DFT results

We ran PET-MAD-S 1.6 (machine-learned potential) on Zn6CN2Te [Pmn21] (ε_biax = +2.4% in the (100) plane) and found that its atomic volume is 18.8 A^3/atom.
When YLaCo2Si2 [P4mm] (under 2 GPa pressure) is calculated with DFT (PBE), the density of states within about 0.2 eV of the Fermi energy is 0.761 states/eV per atom.
When CuZnO2 [P3m1] is calculated with MACE-MPA-0 (machine-learned potential), the elastic constant C44 is 20.49 GPa, the isotropic Poisson ratio (VRH) is 0.413, the polycrystalline longitudinal sound velocity is 5.325 km s⁻¹, the transverse sound velocity vt of the polycrystalline aggregate is 2.045 km s⁻¹ and the Debye temperature derived from elastic moduli is 301.0 K.
When ordered CuGa0.5Al0.5O2 [P-3m1] (ε_biax = +3% in the (0001) plane) is calculated with MACE-MPA-0 (machine-learned potential) (remark: without LO-TO splitting), the ω_max(Γ) is 710 1/cm.
We ran SevenNet-l3i5 (machine-learned potential) on ZnSnPAs [I212121] (uniaxial strain ε = +1.5% along [001]) and found that its atomic volume is 24.8 A^3/atom.
When ScBiFe2O6 [R3] (AFM, alternating (0001) planes) is calculated with vdW-DF-cx, the calculated Eg^dir is 0.839 eV.
We ran DFT (PBE) on InGaPAs [Pmm2] and found that its formation energy per atom is -0.28 eV atom⁻¹.
When a nanosheet of WMo2Re2S10 (+1.2% in-plane biaxial strain) is calculated with DFT (PBE), the energy relative to the unstrained structure is 3.880 meV atom⁻¹ and the average in-plane stress σ2D (+ tensile, − compressive) is 1.726 N/m.
In experiments on unstrained V3Ga (Pm-3n), the band gap is 0 eV (a metal, no gap). When A15 vanadium-gallium [Pm-3n] (under +3.38% shear between [110] and [001]) is calculated with DFT (PBEsol), the calculated electronic band gap is 0.00 eV.
We ran DFT (PBE) on Al3InN4 [Pm-3m] (remark: doubtful: it includes the strain energy of another functional's geometry) and found that its formation energy per atom is -0.78 eV atom⁻¹.
We ran PET-MAD-S 1.6 (machine-learned potential) on PtPdSi [F-43m] (uniaxial strain ε = -1.5% along [001]) (remark: without LO-TO splitting) and found that its ω_max(Γ) is 316 1/cm.
As measured, unstrained PbSe (halite, Fm-3m) has a hole mass of 0.34 m_e. When clausthalite (lead monoselenide) (ε_biax = +1% in the (111) plane) is calculated with DFT (PBE), the hole conductivity effective mass (directional harmonic mean) is 0.137 m₀, the energy relative to the unstrained structure is 1.247 meV atom⁻¹ and the average in-plane stress (tensile positive) is 0.679 GPa.
We ran rev-vdW-DF2 on In2PI [P-6m2] (at 2 GPa) and found that its relative change in volume ΔV/V0 is -10.41 %.
Experiment gives PrBi2O4I (P4/mmm) at ambient pressure a volume of 18.94 Å³/atom (diffraction). When PrBi2O4I [P4/mmm] (under 16 GPa pressure) is calculated with PET-OMat-S (machine-learned potential), the atomic volume is 16.6 A^3/atom.
We ran DFT (PBEsol) on ordered W0.5Mo0.5O2 [Pnc2] and found that its density of states within about 0.4 eV of the Fermi energy is 0.341 states/eV per atom.
We ran r2SCAN meta-GGA on ZrTaTi6Si8 [Pmm2] and found that its formation energy per atom is -0.48 eV atom⁻¹.
We ran DFT (PBEsol) on PbCdSe2 [R3m] (at 4 GPa) and found that its atomic volume is 30.0 A^3/atom.
We ran PBE+U on CsK2NiF5 [P4/mbm] and found that its maximum spin magnetic moment on a single atom is 1.780 Bohr magnetons.
Experimentally, BP (sphalerite, F-43m) has a Debye temperature of 980 K (approximate). When wurtzite boron monophosphide [P63mc] is calculated with DFT (PBE), the Debye temperature derived from elastic moduli is 1066 K.
We ran DFT (PBE) on ordered In0.5Ga0.25Al0.25As [Pmm2] (ε_biax = +1% in the (100) plane) and found that its energy relative to the unstrained structure is 1.567 meV atom⁻¹ and its average in-plane stress (tensile positive) is 1.008 GPa.
When unstrained GdRh3B (cubic perovskite, Pm-3m) is measured, the saturation moment per atom is 1.374 μB (ceramic, 2 K, isothermal magnetisation). We ran DFT-LDA on perovskite-type GdRh3B (-3.6% uniaxial deformation along [001], cell otherwise fixed) and found that its magnetic moment is 1.40 Bohr magnetons per atom.
Experimentally, BN (hexagonal (layered), P63/mmc) has a smallest direct gap of 6.42 eV (film, 300 K, photocurrent excitation spectroscopy). We ran DFT (PBE) on w-BN [P63mc] (-0.75% biaxial strain in the (0001) plane) and found that its calculated Eg^dir is 8.307 eV.
Experimentally, unstrained CuS2 (pyrite type, Pa-3) has a density of 4.24 g/cm³. When copper disulphide [Pnnm] (uniaxial strain ε = +1.5% along [100]) is calculated with DFT (PBE), the unit-cell edge length a is 4.790 Å, the unit-cell parameter b is 5.816 Å, the c-axis length is 3.617 Å, the crystal density is 4.207 g/cm^3, the ⟨dNN⟩ is 2.171 Å and the d_min(S–first shell) is 2.036 Å.
When t-zirconium(IV) oxide (uniaxial strain ε = +1% along [001]) is calculated with DFT (PBEsol), the frequency of the lowest Γ-point optical mode (negative values denote imaginary frequencies) is 105.8 1/cm.
We ran DFT-LDA on Sr2ZrSnO6 [I4/m] (remark: doubtful: it includes the strain energy of another functional's geometry) and found that its formation energy per atom is -3.16 eV atom⁻¹.
We ran DFT (PBEsol) on Ni5CoSi2Ge [Amm2] (same cell size and shape as Pd5CoSi2Ge) and found that its density of states within about 0.2 eV of the Fermi energy is 0.672 states/eV per atom.
We ran WC on Al7P3As2Sb2 [R3m] (ε_biax = -4.5% in the (0001) plane) and found that its energy relative to the unstrained structure is 46.01 meV atom⁻¹ and its average in-plane stress (tensile positive) is -6.893 GPa.
When CsAgGe2Cl6 [P4/mmm] is calculated with MACE-MPA-0 (machine-learned potential), the formation energy per atom is -0.98 eV atom⁻¹.
We ran PET-OMAD-S (machine-learned potential) on Mn3Ir [P63/mmc] (ε_biax = -0.8% in the (11-20) plane) and found that its atomic volume is 11.1 A^3/atom.
When PbGeCS [P3m1] is calculated with rev-vdW-DF2, the formation energy per atom is 0.40 eV atom⁻¹.
When unstrained GaP (zincblende, F-43m) is measured, the bulk modulus is 88.2 GPa (ultrasonic). We ran PET-OMAD-S (machine-learned potential) on gallium monophosphide (same cell size and shape as InP) and found that its bulk elastic modulus is 22 GPa.
When Li2DyIn [Fm-3m] is calculated with DFT-LDA, the spin polarization near the Fermi level is -93.89 % and the maximum spin magnetic moment on a single atom is 4.639 Bohr magnetons.